According to PET-MAD-S 1.6 (machine-learned potential), NaAu2 [Fd-3m] (-0.5% biaxial strain in the (001) plane) has a strain energy of 0.283 meV atom⁻¹ and a half-trace of the in-plane stress tensor (compression negative) of -0.448 GPa.
At the DFT (r2SCAN) level, WMoO6 [Pmm2] shows a theoretical direct band gap of 1.005 eV.
At the DFT (r2SCAN) level, anatase hafnium(IV) oxide (remark: doubtful: it includes the strain energy of another functional's geometry) shows an enthalpy of formation of -3.76 eV per atom. Measurements on HfO2 (phase not stated) find a formation enthalpy of -266 kcal/mol (298 K).
According to DFT (PBEsol), Pt2ZnCoO4 [P2/m] (-1% biaxial strain in the (100) plane) has a maximum first-shell bond length around cobalt of 1.884 angstrom and an out-of-plane strain normal to (100) of 1.037 %.
According to GFN1-xTB (tight binding), ZrTi3O8 [C222] (+3.6% shear strain between [100] and [010]) (remark: doubtful: the cells may differ in a second way, such as a distortion that only some of them made, so their differences needn't come from the stated change) has a mh* (harmonic average over directions) of 3.645 m_0, a strain energy of -0.063 meV atom⁻¹ and a shear stress τ of 0.905 GPa.
At the DFT (r2SCAN) level, MgCd2Zn3O6 [Cm] (at 5 GPa) shows a lattice parameter along the a axis of 12.25 angstrom, a b lattice parameter of 3.298 angstrom, a cell length c of 7.826 angstrom, a density of 5.862 g cm⁻³, a mean NN distance of 1.986 angstrom and a smallest first-neighbour distance of oxygen of 1.940 angstrom.
At the MACE-MPA-0 (machine-learned potential) level, Hf2MoN3 [I4/mmm] (remark: without LO-TO splitting) shows a highest optical phonon frequency at Γ of 473 cm^-1.
According to DFT (PBEsol), InAgO [Cmme] (at 15 GPa) has a volume of 15.1 Å³ per atom.
At the AM05 level, Hg3ZnSe2TeS [Pm] (+2% biaxial strain in the (001) plane, other dimensions held) shows a theoretical band gap of 0.00 eV.
According to GFN1-xTB (tight binding), ordered Sn0.25Si0.75 [Fmm2] ((010) in-plane biaxial strain of -1.5%) (remark: without LO-TO splitting) has a highest optical phonon frequency at Γ of 488 cm^-1.
According to r2SCAN+rVV10, ordered AlSe0.5S0.5 [P3m1] (at 4.5 GPa) has a mh* (harmonic average over directions) of 0.439 m_0.
According to PBE+D3(BJ), Mo3ReS8 [Pmm2] (+1% uniaxial strain along [010]) has a maximum first-shell bond length around molybdenum of 2.439 angstrom.
According to rSCAN, lanthanum lutetium oxide [Pnma] (at 4 GPa) (remark: doubtful: it includes the strain energy of another functional's geometry) has a ΔH relative to R-3c of -49.66 meV atom⁻¹.
At the DFT (PBE) level, Zn7S4Se3 [R3m] (R3m order with 43% unlike pairs) shows a theoretical direct band gap of 1.581 eV.
According to DFT (PBE), La2RuVO6 [P4/mmm] has an enthalpy of formation of -2.42 eV per atom.
According to DFT (r2SCAN), Hf2Ni3Si4 [Cmce] has a volume of 13.2 Å³ per atom.
At the RPBE level, tetragonal zirconium(IV) oxide ((001) in-plane biaxial strain of +1.5%) shows a theoretical direct band gap of 3.873 eV. As measured, ZrO2 (tetragonal, P42/nmc) has a smallest direct gap of 5.87 eV (film, nanostructure, 5 nm layers in Al2O3 nanolaminate, Al2O3 absorption subtracted, optical transmission and reflection).
At the DFT (PBEsol) level, CdTiN2 [R-3m] shows a volume of 11.2 Å³ per atom.
At the GFN1-xTB (tight binding) level, gallium monoarsenide (uniaxial strain ε = -3% along [001]) (remark: without LO-TO splitting) shows a highest optical phonon frequency at Γ of 217 cm^-1. Experimentally, unstrained GaAs (F-43m) has a highest zone-centre phonon of 267.5 cm⁻¹ (zone-centre TO phonon).
According to PBE+D3(BJ), VNbTe4 [P-6m2] has a density of 7.314 g cm⁻³, a mean NN distance of 2.737 angstrom, a lattice parameter along the a axis of 3.584 angstrom, a cell length c of 13.35 angstrom and an average distance from the Te site to its 3 nearest neighbors of 2.737 angstrom.
According to DFT (PBE), Al5Co2MnPtNi [Pm] has an average DOS within approximately ±0.2 eV of the Fermi level of 0.493 states/eV per atom, a near-EF spin polarization of -10.19 % and a largest atomic spin magnetic moment of 1.168 Bohr magnetons.
According to GFN1-xTB (tight binding), ordered MoS1.5Se0.5 [P3m1] (remark: doubtful: it relaxed to a cell whose proportions differ from the given one's by over 8%) has a theoretical band gap of 0.75 eV. Experimentally, MoS1.5Se0.5 (alloy, P63/mmc) has an optical gap of 1.79 eV (1 layer, photoluminescence).
According to DFT (r2SCAN), AlInN2 [P-4m2] has a mh* (harmonic average over directions) of 0.387 m_0.
At the DFT-LDA level, GeBi2In2S7 [P-3m1] shows an electron band mass of 0.27 m_0.
At the DFT-LDA level, hexagonal nickel monoselenide [P6_3/mmc] ((11-20) in-plane biaxial strain of -1%) shows an average DOS within approximately ±0.2 eV of the Fermi level of 0.605 states/eV per atom, a strain energy of 1.740 meV atom⁻¹ and a half-trace of the in-plane stress tensor (compression negative) of -1.796 GPa.
According to DFT (PBE), YGaO3 [P3m1] has a density of 5.170 g cm⁻³, a mean NN distance of 2.004 angstrom, a lattice parameter along the a axis of 3.403 angstrom, a cell length c of 6.618 angstrom and an average distance from the Ga site to its 7 nearest neighbors of 2.497 angstrom.
According to DFT (PBEsol), calcium difluoride [P4/mmm] has a volume of 13.4 Å³ per atom. In the lab, CaF2 (Fm-3m) shows a volume of 13.58 Å³/atom (diffraction).
According to SevenNet-0 (machine-learned potential), PtNiSi2 [Pmn2_1] (uniaxial strain ε = +0.5% along [010]) has a volume of 13.8 Å³ per atom.
At the PBE+D3(BJ) level, SnCdO2 [P4mm] shows an electron band mass of 0.37 m_0.
At the SevenNet-l3i5 (machine-learned potential) level, ScInGa2O6 [P-3m1] shows an elastic stiffness c44 of 93.06 GPa, a VRH Poisson's ratio of 0.310, a longitudinal wave velocity of the polycrystalline aggregate of 6.931 km/s, a polycrystalline transverse sound velocity of 3.635 km/s and a Debye temperature from elastic constants of 534.0 K.
According to DFT (PBEsol), Zn5S2Se2Te [I-4m2] (uniaxial strain ε = +2% along [001]) has a volume of 22.2 Å³ per atom.
According to DFT (r2SCAN), a two-dimensional (2D) nanosheet of NbSnS4 has an average DOS within approximately ±0.2 eV of the Fermi level of 0.433 states/eV per atom.